Q: What does r²SCAN+rVV10 give for CuGa3P2Se2 (P-4m2)?
A: The r2SCAN Boltzmann-transport lattice thermal conductivity κ_l along the best-conducting direction at 300 K is 13.58 W/m-K.

Q: What does r²SCAN+rVV10, from the optical spectrum give for tetragonal In5Bi3 (I4/mcm)?
A: The Drude plasma energy ħω_p is 4.21 eV.

Task: estimate the r²SCAN, quasi-harmonic to first order result for cubic Li2MgSi (P-43m).
Answer: r²SCAN orientation-averaged coefficient of linear thermal expansion at 300 K 25.75 ×10⁻⁶ K⁻¹, mode-averaged Grüneisen parameter at 300 K calculated with the r²SCAN functional 1.55 and thermal pressure coefficient αK_T at 300 K calculated with r²SCAN 3.45 MPa/K

Task: estimate the r²SCAN+rVV10 result for orthorhombic Ni2PdS4 (Imma).
Answer: spin polarization of the current (negative for minority spin) 86 %, √⟨v_F²⟩ 2.98 10⁵ m/s, ħω_p (minimum over directions) 2.36 eV, ρλ product 25.9 10⁻¹⁶ Ω m², resistivity times electron mean free path along the axis where the product is smallest 23.6 10⁻¹⁶ Ω m² and (ρλ)_max (worst axis) 27.5 10⁻¹⁶ Ω m²

Q: What does r²SCAN give for Fe5Al6 (Immm)?
A: The average volume per atom is 13.2 Å³/atom.

Task: estimate the r²SCAN result for La3As2Se (Immm).
Answer: G-modulus 42 GPa and elastic modulus (E) 106 GPa

Q: What does r²SCAN+rVV10 give for rhombohedral KSbO3 (R-3)?
A: The r2SCAN Boltzmann-transport lattice thermal conductivity κ_l along the best-conducting direction at 300 K is 8.55 W/m-K.

Q: What does r²SCAN give for C49 HfSi2(010)?
A: The specific surface energy is 1.83 J/m².

Q: What does HSEsol give for monoclinic Pb3TiO5 (P2_1)?
A: The calculated direct gap E_g^dir is 3.72 eV, the theoretical density is 7.89 g/cm³ and the E_hull (compound itself excluded from the hull) is 41 meV atom⁻¹.

Task: estimate the r²SCAN result for orthorhombic AlSbO4 (Cmmm).
Answer: G-modulus 135 GPa and elastic modulus (E) 337 GPa

Q: What does HSE06 give for RbCO2N3 (Pm)?
A: The calculated direct gap E_g^dir is 5.08 eV, the theoretical density is 1.88 g/cm³ and the E_hull (compound itself excluded from the hull) is 701 meV atom⁻¹.

Task: estimate the r²SCAN result for orthorhombic Cu2SnTeS2 (Imm2).
Answer: κ_L along a at 300 K (BTE, r2SCAN) 5.55 W/m-K, κ_lat,b (300 K, BTE, r2SCAN) 4.56 W/m-K, κ_L along c at 300 K (r2SCAN-BTE) 4.58 W/m-K, cutoff MFP giving half of the total lattice thermal conductivity at 300 K by the BTE with the r2SCAN meta-GGA 98.0 nm, direction-averaged phonon thermal conductivity of the isotopically pure crystal at 300 K from the Boltzmann transport equation with r2SCAN 4.96 W/m-K and four-phonon scattering fraction for heat-carrying modes at 300 K from the Boltzmann transport equation with r2SCAN 17.9 %

Task: estimate the r²SCAN result for hexagonal SrGa(BO3)F2 (P-62c).
Answer: magnetic moment 0.00 μB/atom

Q: What does HSE06 give for orthorhombic Mg3CdS4 (Pmn2_1) (temperature: 300)?
A: The c-axis lattice thermal conductivity at 300 K from the Boltzmann transport equation with HSE06 is 9.90 W/m-K.

Task: estimate the r²SCAN result for LaAg4Si2 (Cmmm).
Answer: theoretical density 7.78 g/cm³, E_hull (compound itself excluded from the hull) 37 meV atom⁻¹, cohesive energy (E_coh) 3.85 eV per atom and density of states at the Fermi level 0.34 per eV per atom

Task: estimate the r²SCAN+rVV10 result for the (111) surface of LaAgZnAs2 (P2/m).
Answer: specific surface energy 0.64 J/m²

Q: What does r²SCAN give for monoclinic Al5As3Se3 (Cm)?
A: The magnetic moment is 0.00 μB/atom.

Q: What does r²SCAN give for cubic CoZn4 (P2_13)?
A: The B_0 is 110 GPa.

Q: What does HSE06 give for PbFCl-type NdOCl (remark: 4f levels left out)?
A: The calculated direct gap E_g^dir is 6.15 eV.
When NdOCl (P4/nmm) is measured, the band gap is 4.57 eV (nanostructure).

Q: What does HSE06+D3 give for orthorhombic Ti3O3N2 (Cmcm)?
A: The formation energy per atom is -2.50 eV per atom.

Q: What does HSE06 give for monoclinic Cd2Zn2Te3Se (C2)?
A: The κ_L along the highest-κ_L direction (BTE, HSE06, 300 K) is 5.52 W/m-K.

Task: estimate the HSE06, of the electrons alone, at long wavelengths result for sinoite (Si2ON2).
Answer: birefringence 0.102 and real part of the refractive index 1.769
In the lab, it shows a refractive index of 1.74 (sinoite, at 589 nm, least principal value).

Q: What does r²SCAN+rVV10 give for cubic CuIn2Se4 (Fd-3m)?
A: The formation energy per atom is -0.50 eV per atom.

Task: estimate the r²SCAN+DMFT at 600 K with a fixed double counting, paramagnetic, with an assumed rate for phonons result for NbFeGe (P-62m).
Answer: DMFT resistivity at 600 K 180 μΩ-cm